First-principles data

crystal; space group; case; method; remark; ω_max(Γ) [1/cm]; expt.
PbGe₁₁; P3m1; -; GFN1-xTB (tight binding); without LO-TO splitting; 229; -
WP; I41md; -; rev-vdW-DF2; without LO-TO splitting; 446; -
Hf₃S₅Se; -; isolated sheet, both in-plane lattice constants changed by +1.5%; PBEsol; without LO-TO splitting; 310; -
Al₂PAs; Pm; keeping the Ga₂PAs lattice; GFN1-xTB (tight binding); without LO-TO splitting; 361; -
WZrRb₂Cl₆; P3̄m1; -; PBEsol; without LO-TO splitting; 289; -
ZrSnGe₂; P4̄m2; -; MACE-MPA-0 (machine-learned potential); without LO-TO splitting; 170; -
CdPbS₂; R3̄m; keeping the PbCdSe₂ lattice; PBEsol; without LO-TO splitting; 214; -
tantalum arsenide; I4₁md; (001) biaxial strain, ε = +0.5%; PBEsol; without LO-TO splitting; 257; unstrained TaAs (non-centrosymmetric body-centred tetragonal, I41md): highest zone-centre phonon = 260.9 cm⁻¹ (single crystal, 300 K, polarized Raman scattering)
HgZnTe2; R3m; +1.2% biaxial strain in the (0001) plane; Stillinger-Weber (force field); without LO-TO splitting; 263; -
AlB₂As₂P; P3m1; -; MACE-MPA-0 (machine-learned potential); without LO-TO splitting; 569; -
SnCsI₂Br; P4/mmm; (001) biaxial strain, ε = +1.6%; revPBE; without LO-TO splitting; 36; -
In4GaAlN6; P3m1; -; r2SCAN; without LO-TO splitting; 768; -
TaAlPb₂O₆; Fm3̄m; -; AM05; without LO-TO splitting; 819; -
Ga2NAs; P-4m2; +3.38% shear strain between [100] and [001]; revPBE; without LO-TO splitting; 430; -
2H-copper gallium oxide; -; (0001) biaxial strain, ε = +0.8%; PBE; without LO-TO splitting; 713; unstrained CuGaO2 (rhombohedral delafossite, R-3m): highest zone-centre phonon = 729 cm⁻¹ (Raman spectroscopy)
Ga3Al3As5Bi; P3m1; -; PET-OMat-S (machine-learned potential); without LO-TO splitting; 361; -
NaMoCs₂F₆; Fm3̄m; (111) biaxial strain, ε = +2.4%; r2SCAN; without LO-TO splitting; 495; -
TiSi₅N₈; I4̄; -; GFN1-xTB (tight binding); without LO-TO splitting; 796; -
WHfO₅; Amm2; -; PET-OMat-S (machine-learned potential); without LO-TO splitting; 865; -
ZnCdTe₂; P4̄m2; (001) biaxial strain, ε = -1%; PBE; without LO-TO splitting; 164; -
HfGeSiO₆; P2; -; MACE-MPA-0 (machine-learned potential); without LO-TO splitting; 997; -
WMoS4; -; sheet; Stillinger-Weber (force field); without LO-TO splitting; 498; -
Sr₄As₃; I4̄3d; -; PBE; without LO-TO splitting; 146; -
Sc2YAlN4; C2/m; -; PET-OMat-S (machine-learned potential); without LO-TO splitting; 651; -